Simulation summary

LaAl2Ge2 in P-3m1, +2% uniaxial strain along [0001], other dimensions held
functional: DFT-PBEsol
mean nearest-neighbour distance: 2.672 Å
smallest first-neighbour distance of lanthanum: 3.123 Å
distance from La to its farthest first-shell neighbor: 3.123 Å

PbSnTe2 in No. 166
functional: PET-OMAD-S (machine-learned potential)
elastic constant C44: 42.82 GPa
Voigt-Reuss-Hill Poisson ratio ν_VRH: 0.267
polycrystalline longitudinal sound velocity: 3.038 km s⁻¹
shear sound speed (polycrystalline): 1.713 km s⁻¹
elastic-constant Debye temperature TD: 178.3 K
observed: Pb0.50Sn0.50Te (alloy, NaCl structure, Fm-3m): Debye temperature = 181.7 K (from elastic constants, from room-temperature elastic constants)

MgAu in Pm-3m, on the lattice of MgPd
functional: DFT-r2SCAN
calculated VBM–CBM gap: 0.0 eV

fcc calcium in No. 225, under biaxial strain of -1% in the (111) plane
functional: DFT-PBEsol
lattice parameter along the a axis: 5.428 Å
density: 1.665 g cm⁻³
mean nearest-neighbour distance: 3.819 Å
smallest first-neighbour distance of calcium: 3.819 Å
distance from Ca to its farthest first-shell neighbor: 3.857 Å
out-of-plane strain normal to (111): 0.491 %
observed: unstrained Ca (Fm-3m): a = 5.58 Å; unstrained Ca (α, Fm-3m): density = 1.55 g/cm³ (300 K)

antifluorite Na2Se in Fm-3m
functional: DFT-PBEsol
calculated smallest direct gap: 2.011 eV

Rb4Br3F in Pm-3m
functional: revPBE
remark: doubtful: the cell and its end members may not have kept one structure
enthalpy of mixing ΔH_mix from the Fm-3m end members RbF and RbBr: 93.42 meV/atom

hexagonal yttrium disilicide
functional: DFT-PBEsol
lattice parameter along the a axis: 4.072 Å
c-axis length: 3.890 Å
density: 4.314 g cm⁻³
mean nearest-neighbour distance: 2.584 Å
observed: a = 3.83, c = 4.14 Å (diffraction), density = 4.265 g/cm³ (hexagonal, X-ray)

Zn4TeSe3 in No. 215
functional: PET-OMAD-S (machine-learned potential)
shear sound speed (polycrystalline): 2.216 km s⁻¹
elastic-constant Debye temperature TD: 256.4 K

MoZrTiN3 in No. 107
functional: DFT-PBEsol
B0: 282 GPa

Pt2Si in I4/mmm, +1% biaxial strain in the (001) plane
functional: DFT-r2SCAN
phonon-limited in-plane resistivity ρab at room temperature: 5.059 μΩ·cm
phonon contribution to the c-axis resistivity at room temperature: 4.014 μΩ·cm
λe-ph: 0.296
electron MFP at room temperature: 34.34 nm
observed: Pt2Si (I4/mmm): resistivity = 35.2 μΩ cm (film, 295 K, four-point probe)

zinc-blende gallium phosphide
functional: DFT (LDA)
electron effective mass m*: 0.31 m_e
observed: electron mass = 0.25 m_e (n-type, cyclotron mass, B along [100], pulsed-field cyclotron resonance)

rutile tin dioxide in No. 136, under biaxial strain of +3% in the (001) plane
functional: PET-OMat-S (machine-learned potential)
E_strained − E_unstrained: 17.04 meV/atom
avg. in-plane stress (+ = tension): 6.865 GPa

zinc silicon nitride in No. 160, under biaxial strain of +0.75% in the (0001) plane
functional: PBEsol on HSE06 bands + SOC
μn (directional avg., T = 300 K): 687.3 cm²/(V s)
average electron mobility in the strained plane at room temperature: 810.8 cm²/(V s)
μe,⊥(300 K) along the strain-plane normal: 440.2 cm²/(V s)
μh (300 K, directional average): 43.31 cm²/(V s)
average hole mobility in the strained plane at room temperature: 59.82 cm²/(V s)
hole drift mobility perpendicular to the plane of strain (T = 300 K): 10.29 cm²/(V s)

CsCl-type LaCd, 1 GPa
functional: DFT-PBEsol
remark: without LO-TO splitting
maximum zone-center phonon frequency (no LO-TO splitting): 108 cm-1

CsCl-type rhodium aluminide
functional: DFT-PBEsol
elastic constant C44: 120.3 GPa
Voigt-Reuss-Hill Poisson ratio ν_VRH: 0.297
polycrystalline longitudinal sound velocity: 6.500 km s⁻¹
shear sound speed (polycrystalline): 3.495 km s⁻¹
elastic-constant Debye temperature TD: 492.5 K

Ca4Se3O in No. 221
functional: DFT-PBEsol
shear sound speed (polycrystalline): 3.233 km s⁻¹
elastic-constant Debye temperature TD: 374.8 K